CsVF3 (R-3m)
functional: r²SCAN
volume per atom: 17 A^3/atom

AuBrMo2S4 (Pmc2_1)
functional: r2SCAN+rVV10
volume per atom: 21 A^3/atom

Cl2ORb4 (I4/mmm)
functional: r²SCAN
volume per atom: 34 A^3/atom

AgSeTl (P2_13)
functional: r2SCAN+rVV10
volume per atom: 27 A^3/atom
observed: AgSeTl (Pnma): volume 25.11 Å³/atom (diffraction)

B2O7Si2 (C2)
functional: r²SCAN
volume per atom: 14 A^3/atom

CsRb2AuBr4 (I4/mmm)
functional: r2SCAN+rVV10
volume per atom: 39 A^3/atom

rubidium hexafluororuthenate(V) (RbRuF6) (R-3)
functional: r²SCAN
volume per atom: 16 A^3/atom

InRb2Se4Tl (I-42m)
functional: r2SCAN+rVV10
volume per atom: 30 A^3/atom

AgBS3 (P2_1/c)
functional: r²SCAN
volume per atom: 20 A^3/atom

InPd9 (P4/m)
functional: GGA-PBE
volume per atom: 16 A^3/atom

Li2PdO2 (Immm)
functional: GGA-PBE
volume per atom: 11 A^3/atom
observed: volume 10.41 Å³/atom (diffraction)

sulvanite-type copper vanadium selenide
functional: r²SCAN
volume per atom: 22 A^3/atom

ZrIrSn (P-62c)
functional: GGA-PBE
volume per atom: 19 A^3/atom
observed: ZrIrSn (P-62m): volume 18.88 Å³/atom (diffraction)

Mg6CdPb3 (P-3m1)
functional: r²SCAN
volume per atom: 26 A^3/atom

AlCsGe3O8 (P-1)
functional: r2SCAN+rVV10
volume per atom: 14 A^3/atom

Th2Pd2Sn (C2/c)
functional: r²SCAN
volume per atom: 24 A^3/atom

C2Cl3N3 (Cmc2_1)
functional: r2SCAN+D4
volume per atom: 18 A^3/atom

BiCl6Cs2 (P-3m1)
functional: r²SCAN
volume per atom: 33 A^3/atom

CuLi4O4Zn (Imm2)
functional: r²SCAN
volume per atom: 9 A^3/atom

Al2Cs2Se3Te (C2/c)
functional: HSEsol
volume per atom: 33 A^3/atom

AcAgAs2 (P4/nmm)
functional: r²SCAN
volume per atom: 24 A^3/atom

Hf(SeO3)2 (P-3)
functional: GGA-PBE
volume per atom: 19 A^3/atom

MgOsGe2 (Immm)
functional: r²SCAN
volume per atom: 18 A^3/atom

tetragonal lanthanum oxychloride
functional: r2SCAN+D4
volume per atom: 19 A^3/atom
observed: volume 19.46 Å³/atom (diffraction)